Calculated properties

Within DFT-r2SCAN, Al₂NiCo (P4/mmm, tetragonal) (at 8 gigapascals) is found to have a density of states within about 0.2 eV of the Fermi level of 0.497 states/eV per atom and a mean Fermi velocity of 4.117 10⁵ m/s.
Within DFT-PBEsol, AuSbO₂ (R3̄m, rhombohedral) is found to have a lattice constant a of 3.600 Å, a lattice constant c of 18.20 Å, a density of 8.555 g/cm³, a mean distance to the nearest neighbour of 2.084 Å, a shortest distance from O to its first shell of neighbours of 2.006 Å and a longest distance from O to its first shell of neighbours of 2.006 Å.
Within PET-OMAD-S (machine-learned potential), α-GeTe (R3m) (+0.75% biaxial strain in the (0001) plane) is found to have a lowest optical phonon at the zone centre (negative if imaginary) of 63.21 cm⁻¹.
Within DFT-HSE06, NiAs-type CrTe (P6₃/mmc, hexagonal) (remark: not the ground state) is found to have a net moment of 0.00 μB per atom. Experiment gives it a saturation moment per atom of 1.2 μB.
Sb₄Se₃Te₃ (C2/m, monoclinic) was studied in PBE+D3(BJ), where its shortest distance from Te to its first shell of neighbours equals 2.972 Å and its longest distance from Te to its first shell of neighbours equals 3.095 Å.
NbLuO₄ (P4̄m2, tetragonal) was studied in SevenNet-0 (machine-learned potential), where its volume equals 11.2 Å³ per atom.
BaSnZr2O6 (P4/mmm) was studied in DFT-PBEsol, where its density equals 6.177 g/cm³, its mean distance to the nearest neighbour equals 2.244 Å, its lattice constant a equals 4.158 Å, its lattice constant c equals 8.310 Å and its mean distance from the Zr site to its 6 nearest neighbours equals 2.079 Å.
Within r²SCAN+rVV10, AlB₃N₂Sb₂ (P3m1, trigonal) is found to have a density of 4.711 g/cm³, a mean distance to the nearest neighbour of 1.981 Å, a lattice constant a of 2.761 Å, a lattice constant c of 17.67 Å and a mean distance from the Sb site to its first shell of neighbours of 2.865 Å.
Within DFT-PBEsol, GeSi₇ (R3m, rhombohedral) (-3% axial strain in the [0001] direction) (remark: doubtful: the gap is so narrow that the bands may be crossed or inverted) is found to have a computed band gap of 0.12 eV.
ReCa₂LiO₆ (Fm3̄m, cubic) was studied in WC, where its computed smallest direct gap equals 1.788 eV.
CrAgSSe (R3m, rhombohedral) (+1% axial strain in the [0001] direction) was studied in LDA+U, where its net moment equals 0.75 μB per atom.
Within PET-MAD-S 1.6 (machine-learned potential), ZnHgSeTe (R3m, rhombohedral) is found to have an elastic constant C44 of 16.50 GPa, a Poisson's ratio (Hill average) of 0.322, a longitudinal speed of sound in a polycrystal of 3.263 km/s, a transverse speed of sound in a polycrystal of 1.674 km/s and an elastic Debye temperature of 181.7 K.
Within DFT-HSE06, SnPbO₂ (Cmc2₁, orthorhombic) (at 1.5 gigapascals) is found to have a computed band gap of 2.15 eV.
Within GFN1-xTB (tight binding), MoSi₄C₅ (P3m1, trigonal) (+1.6% axial strain in the [112̄0] direction) is found to have a density of states within about 0.2 eV of the Fermi level of 0.301 states/eV per atom, an energy relative to the unstrained cell of 2.419 meV/atom and a uniaxial stress, positive in tension of 4.311 GPa.
Within DFT (LDA), Ag2YInS4 (I-4) is found to have a density of 4.743 g/cm³, a mean distance to the nearest neighbour of 2.474 Å, a lattice constant a of 5.686 Å, a lattice constant c of 11.86 Å and a mean distance from the S site to its 4 nearest neighbours of 2.499 Å.
AlN (P6̄m2, hexagonal) was studied in PET-OMat-S (machine-learned potential), where its volume equals 8.9 Å³ per atom. In experiments on AlN (P63mc), the volume is 10.43 Å³/atom (diffraction).
Within DFT-PBE, MnP2FeO6 (R3) (-1.5% biaxial strain in the (0001) plane, other dimensions held) is found to have a net moment of 0.10 μB per atom.
Within DFT-PBEsol, Al₄N₃P (Amm2, orthorhombic) is found to have a lowest optical phonon at the zone centre (negative if imaginary) of 144.8 cm⁻¹.
Within DFT-PBEsol, GeSi₂N₄ (P2₁/m, monoclinic) (biaxially strained by +3% in the (001) plane) is found to have a lattice constant a of 7.974 Å, a lattice constant b of 3.054 Å, a lattice constant c of 7.698 Å, a density of 3.818 g/cm³, a mean distance to the nearest neighbour of 1.760 Å and a shortest distance from Ge to its first shell of neighbours of 1.834 Å.
Within DFT (LDA), SnSb₂Se₂Te₂ (R3m, rhombohedral) (+2% axial strain in the [11̄00] direction) is found to have a volume of 28.4 Å³ per atom.
Ti₂Pb₄Sb₂O₁₃ (Imm2, orthorhombic) (biaxially strained by +1.5% in the (100) plane) was studied in DFT-PBE, where its volume equals 14.3 Å³ per atom.
Within DFT-PBE, RuPbO₃Te (Amm2, orthorhombic) is found to have a computed band gap of 0.00 eV.
BiNi₂Br (P6̄m2, hexagonal) (at 10 gigapascals) was studied in DFT-PBEsol, where its volume equals 16.5 Å³ per atom.
Within DFT (LDA), vacancy-ordered double perovskite PtK₂Br₆ (biaxially strained by -1.5% in the (001) plane) (remark: doubtful) is found to have a static permittivity of 10.0.